First-principles data

Task: estimate the HSE06 result for neutral interstitial F (F(i)) in Zn3HgTe4 [Pmm2, orthorhombic] (supercell size: 32 atoms, reference: pure elements) (remark: doubtful: it includes the strain energy of another functional's geometry).
Answer: E_form -1.33 eV

Task: estimate the optPBE-vdW result for Pd8VTi3 [C2/m, monoclinic].
Answer: density of electronic states g(E) within roughly 0.4 eV on either side of the Fermi level 0.743 states/eV per atom, spin polarization ratio near the Fermi energy 4.88 % and largest on-site spin moment 1.104 μB

Task: estimate the SG4 result for Sn substituting for Mg in CaMg4Pd2 [P42/mnm] (1 in 16).
Answer: density of electronic states g(E) within roughly 0.4 eV on either side of the Fermi level 0.412 states/eV per atom

Q: What does r2SCAN give for a (11-20) film of NiF3 (about 10 Å thick)?
A: The largest on-site spin moment is 1.009 μB.

Q: What does r2SCAN give for Cr at the Ni position (Cr(Ni)) in VNi2PO7 [Cm, monoclinic] (1 in every 6 substituted) (remark: doubtful: two programs disagree under PBEsol)?
A: The largest on-site spin moment is 2.516 μB.

Task: estimate the MS-PBEl result for L21 Ru2TiSi.
Answer: calculated E_gap 0.29 eV
When it is measured, the band gap is 0.24 eV (polycrystal).

Q: What does PBEsol give for a (110) film of CuMoZr2 (≈7 Å thick, Cu → Au substitution at the outermost Cu sites)?
A: The density of electronic states g(E) within roughly 0.2 eV on either side of the Fermi level is 1.068 states/eV per atom.

Q: What does PBEsol+DMFT give for MgNiSi [I4/mmm]?
A: The largest local d moment surviving at long times in the paramagnet is 0.065 μB and the largest instantaneous d-shell magnetic moment is 0.917 μB.